According to DFT (LDA), tetragonal NbP (#109) (+1% [001] uniaxial strain) has an E(ε) − E(0) of 1.049 meV per atom and an applied uniaxial stress (σ > 0 for tension) of 2.033 GPa.

According to DFT-r2SCAN, orthorhombic Pb3WO5BrCl (#63) (-3% biaxial strain parallel to (010)) has a harmonic mean of the directional hole effective masses of 0.762 m0 and a mean biaxial stress (tension positive) of -2.942 GPa.

At the GFN1-xTB (tight binding) level, monoclinic Bi2SeTe2 (#8) shows a cell volume per atom of 26.5 Å³ per atom.

At the PET-OMAD-S (machine-learned potential) level, Hf5Al2C3 (R-3m) shows a min. optical phonon freq. at Γ (imag. as negative) of 45.02 cm⁻¹.

According to PET-OMAD-S+D3(BJ) (machine-learned potential), ZnGeN2 (R3m) has a cell volume per atom of 11.3 Å³ per atom. Experiment gives ZnGeN2 (Pna21) a volume of 11.40 Å³/atom (diffraction).

According to PET-OMat-S (machine-learned potential), monoclinic MoCrB8 (#12) has a formation energy per atom of -0.18 eV atom⁻¹.

According to mBJ, monoclinic PbCd2S3 (#9) (atomic ordering with Cc symmetry) (remark: doubtful) has a harmonic mean of the directional hole effective masses of 1.326 m0.

According to DFT-PBEsol, monoclinic Au3InSn (#10) (at the lattice parameters of Au3InBi) has a nearest-neighbor distance averaged over all atoms of 2.785 Å and an average distance from the Sn site to its 11 nearest neighbors of 3.150 Å.

At the DFT (LDA) level, rhombohedral Cs2CdSeSO6 (#160) shows a computed energy gap of 2.99 eV.

At the PET-OMat-S (machine-learned potential) level, tetragonal Si2CGe (#122) (-0.75% biaxial strain parallel to (100)) shows a cell volume per atom of 15.0 Å³ per atom.

According to HSE06@PBE, orthorhombic KLaZr2O6 (#51) (+1.5% biaxial strain parallel to (001)) has a computed smallest valence-to-conduction band gap at the same k-point of 5.268 eV.

According to DFT-PBE, tetragonal InScAl2N4 (#111) has a computed energy gap of 2.23 eV.

According to DFT-PBE, trigonal Ag5LiF6 (#164) (at the lattice parameters of Na5LiF6) (remark: doubtful) has a DOS within ~0.4 eV of E_F of 0.115 states/eV per atom.

At the WC level, monoclinic Co3Ni4Fe (#10) shows a net magnetization of 1.25 μ_B/atom.

According to revPBE, rhombohedral Ta2CSi (#166) has a cell volume per atom of 14.3 Å³ per atom.

According to DFT-PBEsol, trigonal ZrSiC2 (#156) has a cell volume per atom of 13.2 Å³ per atom.

At the DFT-PBEsol level, PtNi2 (I4/mmm) (on the lattice of FeNi2) shows a min. optical phonon freq. at Γ (imag. as negative) of 168.0 cm⁻¹.

At the DFT-PBEsol level, rhombohedral ScInN2 (#166) (-0.75% [0001] uniaxial strain) shows a computed smallest valence-to-conduction band gap at the same k-point of 2.568 eV.

According to DFT-PBEsol, trigonal PbZnSeTe (#156) (at the lattice parameters of PbCdSeTe) has a computed smallest valence-to-conduction band gap at the same k-point of 1.052 eV.

According to MACE-MPA-0 (machine-learned potential), trigonal NbAlMo (#156) has a min. optical phonon freq. at Γ (imag. as negative) of 160.0 cm⁻¹.

At the DFT-PBE level, rhombohedral CrF3 (#167) shows a maximum site-projected spin moment of 2.708 μB. As measured, it has an ordered moment of 3 μB (rhombohedral VF3 type, for Cr, neutron diffraction).

At the vdW-DF2 level, Li3AgAuBr5 (Imm2) shows a m_e* of 0.41 m0.

At the DFT-PBE level, Cd3Be3SSe5 (P3m1) (-3% biaxial strain in the (0001) plane) shows a harmonic mean of the directional hole effective masses of 0.367 m0, an E(ε) − E(0) of 13.20 meV per atom and a mean biaxial stress (tension positive) of -3.270 GPa.

According to DFT-PBE, rhombohedral HfTiB2 (#166) has a formation energy per atom of -0.35 eV atom⁻¹.